Calculated properties

Sr8Mn2FeN8 [C2/m], (010) surface | DFT (r2SCAN) | work function: 2.65 eV
(10-11)-oriented Sr2NiGe3 surface [P6/mmm, #191], spin polarization neglected | DFT (r2SCAN) | work function: 2.75 eV
(100)-oriented Hf4Cd2N surface [Fd-3m, #227] | r²SCAN+rVV10 | work function: 3.96 eV
HfZn2Al [P4/mmm], (221) surface | DFT-PBEsol | work function: 4.18 eV
CeRh2Au [Fm-3m], (210) surface | DFT (r2SCAN) | work function: 3.64 eV
Sc3Co4P4 [Immm], (001) surface | DFT (r2SCAN) | work function: 4.35 eV
(0001)-oriented LaIr2O6 surface [P-31m, #162] | DFT (r2SCAN) | work function: 4.92 eV
(010)-oriented CaMg2Cu2 surface [Cmmm, #65] | DFT (r2SCAN) | work function: 2.80 eV
(10-13)-oriented HfCuGa surface [P6_3/mmc, #194] | DFT (r2SCAN) | work function: 3.88 eV
(112)-oriented TaNb7 surface [I4/mmm, #139] | DFT (r2SCAN) | work function: 3.93 eV
(211)-oriented Ti2Ge surface [I4/mcm, #140] | DFT (r2SCAN) | work function: 4.24 eV
(100)-oriented Ta2S surface [Pbcm, #57] | DFT (LDA) | work function: 4.53 eV
(100)-oriented monoclinic nickel diphosphide surface, spin polarization neglected | DFT (r2SCAN) | work function: 5.02 eV
(021)-oriented Hf3Co surface [Cmcm, #63], spin polarization neglected | DFT-PBEsol | work function: 3.34 eV
(11-20)-oriented hcp scandium surface | r²SCAN+rVV10 | work function: 3.25 eV [measured: Sc (P63/mmc): work function = 3.5 eV]
(001)-oriented Zr2Fe3Ni4 surface [C2/m, #12] | DFT (r2SCAN) | work function: 4.56 eV
(112)-oriented MoRhP surface [Pnma, #62] | DFT (r2SCAN) | work function: 4.58 eV
Nb12InSn3 [Pmmm], (111) surface | DFT (r2SCAN) | work function: 3.90 eV
(010)-oriented La2Pd4Zn5 surface [Fmmm, #69] | RPBE | work function: 2.84 eV
WGe2 (tungsten digermanide) [I4/mmm, #139], (103) surface plane | DFT (r2SCAN) | work function: 4.45 eV
Ta2V2C3 [C2/m], (101) surface | DFT (r2SCAN) | work function: 3.60 eV
(211)-oriented SrPdCu surface [Imma, #74] | DFT (r2SCAN) | work function: 2.71 eV
(110)-oriented CaRhAu surface [Imma, #74] | DFT (r2SCAN) | work function: 3.30 eV
(10-1)-oriented Sc6SeS5 surface [C2/m, #12] | r²SCAN+rVV10 | work function: 2.77 eV